DFT (r2SCAN) gives In2Ga2As3Sb [R3m, #160] a theoretical band gap of 0.00 eV.

rVV10 gives PbMg2Br6 [Cm] a theoretical band gap of 2.61 eV.

hybrid DFT (HSE06) gives Sr2HfZrO6 [I4/m] a theoretical band gap of 5.39 eV.

PBE0@PBE predicts that Rb2Bi2Al2O7 [P-3m1, #164] has a theoretical band gap of 5.43 eV.

hybrid DFT (HSE06) predicts that the ordered Ge0.75Si0.25 (11-20) surface [P3m1, #156] (12.0 Å film, hydrogen-capped) has a theoretical band gap of 1.51 eV.

r2SCAN+rVV10 predicts that the Nb2O5 (010) surface [Pmmn, #59] (6.4 Å film) has a theoretical band gap of 2.31 eV. Experimentally, bulk Nb2O5 (amorphous) has a band gap of 3.4 eV.

hybrid DFT (HSE06) gives the Mg2ZnO3 (001) surface [Immm, #71] (13.6 Å film) a theoretical band gap of 2.85 eV.

DFT (PBEsol) gives HfGeSi2N4O2 [P1] a theoretical band gap of 3.55 eV.

PBE+D4 predicts that the (001) surface of KNaTe [Pnma] (18.7 Å film) has a theoretical band gap of 1.78 eV.

HSE06@PBE predicts that a two-dimensional (2D) nanosheet of 3R-MoS2 (1 layer) has a theoretical band gap of 2.30 eV.

HSE06@PBE gives ordered Ga0.75Al0.25N [Pm, #6] a theoretical band gap of 3.45 eV. Experimentally, Ga0.75Al0.25N (alloy) has an optical gap of 4.2 eV (film, nanostructure, 10 K, approximate absorption edge, waveguide layer in GaN quantum dot heterostructure, photoluminescence excitation).

HSE06@PBE gives a two-dimensional (2D) nanosheet of SnO [Pmn2_1, #31] (3 layers) a theoretical band gap of 2.46 eV. When SnO (P4/nmm) is measured, the optical gap is 4.2 eV (nanostructure, 1 layer, electron energy-loss onset).

DFT (r2SCAN) predicts that the D019 Mg3Sn (0001) surface (10.3 Å film) has a theoretical band gap of 0.00 eV.

WC predicts that BaNi2AsP [I4mm] has a theoretical band gap of 0.00 eV.

HSE06@PBE predicts that Ga2AlSb3 [Imm2, #44] has a theoretical band gap of 0.79 eV.

HSE03 predicts that the Si (001) surface [Ia-3, #206] (6.7 Å film, hydrogen-capped) has a theoretical band gap of 1.24 eV. Experiment gives bulk Si (Ia-3) a band gap of 0.03 eV (far-infrared transmission).

DFT (r2SCAN) predicts that the beta-Ge3N4 (0001) surface (7.7 Å film) has a theoretical band gap of 1.19 eV.

WC gives the TiSb2 (101) surface [I4/mcm, #140] (10.8 Å film) a theoretical band gap of 0.00 eV.

DFT (PBEsol) gives the (001) surface of rock-salt CaTe [Fm-3m] (18.9 Å film) a theoretical band gap of 1.50 eV. Experimentally, bulk CaTe (Fm-3m) has an optical gap of 4.1 eV.

WC gives the (111) surface of L12 LaPb3 [Pm-3m] (11.5 Å film) a theoretical band gap of 0.00 eV. Experimentally, bulk LaPb3 (Cu3Au type, Pm-3m) has a band gap of 0 eV (a metal, no gap).

DFT (PBE) gives the SiO2 (010) surface [Pna2_1, #33] (17.8 Å film) a theoretical band gap of 3.79 eV. Measurements on bulk SiO2 (phase not stated) find a band gap of 9.0 eV (300 K).

BLYP+D3 gives the ordered Ga0.2Al0.8P (100) surface [I-4m2, #119] (7.8 Å film) a theoretical band gap of 1.55 eV.

SCAN gives the α-HgS (10-10) surface (11.9 Å film) a theoretical band gap of 1.80 eV. As measured, bulk HgS (red HgS, P3121) has a band gap of 2.1 eV.

HSE06@PBE predicts that the ordered Mg0.5Zn0.5O (11-20) surface [R-3m, #166] (9.0 Å film) has a theoretical band gap of 2.88 eV. In experiments on Mg0.5Zn0.5O (alloy), the band gap is 4.5 eV (film, metastable solid solution).